Simulation summary

Within HSE06, monoclinic FeBaTeO6 [C2] is found to have a Heyd–Scuseria–Ernzerhof (HSE06) energy gap E_g of 1.51 eV.
tetragonal SnEuP [P4/nmm] was studied in r2SCAN, where its net spin moment equals 2.24 μ_B/atom.
half-Heusler BiMgLi was studied in r2SCAN+rVV10, where its volumetric mass density equals 5.22 g/cm3, its signed distance to the hull of all other phases (positive above) equals 178 meV atom⁻¹ and its atomization energy per atom equals 2.34 eV per atom.
Within r2SCAN, cubic Sb2O3 [Fd-3m] is found to have a volume of 18.0 Å^3/atom. In experiments on Sb2O3 (Fd-3m), the volume is 17.10 Å³/atom (diffraction).
SrTi2Ge2 [I4/mmm] was studied in r2SCAN, where its volume equals 21.9 Å^3/atom.
Within r2SCAN+U+rVV10, tetragonal MoCsBr3 [I4/mcm] is found to have a ΔE_f of -1.23 eV per atom.
cubic Na3SbSe4 was studied in HSE06, where its volume equals 26.6 Å^3/atom. Experiment gives it a volume of 26.38 Å³/atom (diffraction).
Within r2SCAN+U, tetragonal Co3La4O10 [I4/mmm] is found to have a volume of 12.0 Å^3/atom.